rev-vdW-DF2 run on CdSn3Zn2O6 [Cmm2] finished: ΔEf = -1.21 eV/atom
vdW-DF-C09 run on LuAuO₂ (lutetium gold oxide) [R3̄m] finished: lowest zone-center optical phonon frequency (negative if imaginary) = 73.46 cm^-1
optB88-vdW run on Pb3STe2 [P-3m1] finished: V/N = 33.2 Å3/atom
HSE06 run on Al₂InGa₅As₇Sb [Pm], +0.5% strain applied along the [001] axis (remark: doubtful: the result may owe much to the strain of another method's geometry) finished: calculated direct band gap = 0.362 eV
HSE06 run on Pd-Zn-In compound Pd₃Zn₂In [P4/mmm], -3.6% strain applied along the [100] axis finished: calculated band gap = 0.00 eV
OFR2 run on bismuth monotelluride [Fm3̄m], +0.75% biaxial strain parallel to (001) finished: V/N = 33.1 Å3/atom [measured: unstrained BiTe (Fm-3m): volume 33.85 Å³/atom (diffraction)]
v2-sregTM run on Ir₃Se₂Te₄ [C2/m] finished: density of states N(E) averaged over approximately EF ± 0.2 eV = 0.183 states/eV per atom
r2SCAN run on hexagonal SrNiO3 [P63/mmc], at 6 GPa finished: hole eff. mass (directional harmonic avg.) = 3.574 m0, median optical transition energy E_med = 3.511 eV
optPBE-vdW run on CaCuCl₄ (calcium copper chloride) [I4/mcm] finished: V/N = 23.4 Å3/atom
PBEsol run on SrBa2Te3 [P-3m1] finished: ΔEf = -1.77 eV/atom
PBEsol run on Zr-Mn-Ir compound ZrMnIr [Imma], +0.75% biaxial strain parallel to (001) finished: calculated band gap = 0.00 eV
HSE06+D3 run on C₃H₃N₇O₃ [P1̄], -0.8% biaxial strain parallel to (100) finished: calculated band gap = 4.41 eV
PET-OMat-S (machine-learned potential) run on Na₂Ba₂UO₂S₄ [P1̄], +4.5% biaxial strain parallel to (001) finished: elastic strain energy = 15.67 meV/atom, average in-plane normal stress (+ tensile, − compressive) = 2.122 GPa
r2SCAN run on Ag₃TlZrS₄ (silver thallium zirconium sulfide) [P4̄3m] finished: calculated direct band gap = 2.789 eV
MACE-MPA-0 (machine-learned potential) run on Ti₃MoN₄ (titanium molybdenum nitride) [R3̄m] finished: single-crystal elastic constant C44 = 168.6 GPa, Voigt-Reuss-Hill Poisson ratio ν_VRH = 0.289, polycrystalline longitudinal sound velocity = 8.207 km s⁻¹, vt (polycrystal) = 4.468 km s⁻¹, Debye temperature derived from elastic moduli = 694.2 K
PBEsol run on B8 baria finished: strong optical absorption onset E_onset at 10 μm⁻¹ = 3.696 eV, power reflection coefficient at 589 nm = 16.11 %, n at 589 nm = 2.341, optical constant k at λ = 589 nm = 0.000, n at 193 nm = 2.445 [measured: BaO (rock-salt, Fm-3m): refractive index 1.98 (at 589 nm)]
mBEEF run on Sn₆CO₂ [P3̄1m] finished: ΔEf = 0.24 eV/atom
PBEsol run on SrCu2Se2 [C2/c] finished: bulk modulus B0 = 52 GPa
r2SCAN run on Ag3AsSe4 [P-43m] finished: lattice parameter along the a axis = 5.935 Å, ρ = 5.674 g/cm^3, average nearest-neighbour interatomic distance = 2.486 Å
LDA run on PbSn2S3 [Immm] finished: V/N = 23.5 Å3/atom
HSE06+D3 run on monochlorogermane [Cmc2₁], P = 2 GPa finished: lattice parameter along the a axis = 6.731 Å, cell parameter along the b axis = 5.274 Å, unit cell dimension c = 7.960 Å, ρ = 2.611 g/cm^3, average nearest-neighbour interatomic distance = 1.648 Å, shortest Ge nearest-neighbour distance = 1.509 Å
r2SCAN+rVV10 run on FePdB₂ (iron palladium boride) [Imma] finished: density of states N(E) averaged over approximately EF ± 0.2 eV = 0.384 states/eV per atom, degree of spin polarisation around EF = -42.74 %, largest atomic spin magnetic moment = 1.300 μB
r2SCAN run on Mn-Pd compound MnPd₁₁ [Immm], FM state (remark: doubtful: it includes the strain energy of another functional's geometry) finished: ΔEf = -0.13 eV/atom
PBEsol run on YbIn₂O₄ (ytterbium indium oxide) [C2/m] finished: ΔEf = -2.10 eV/atom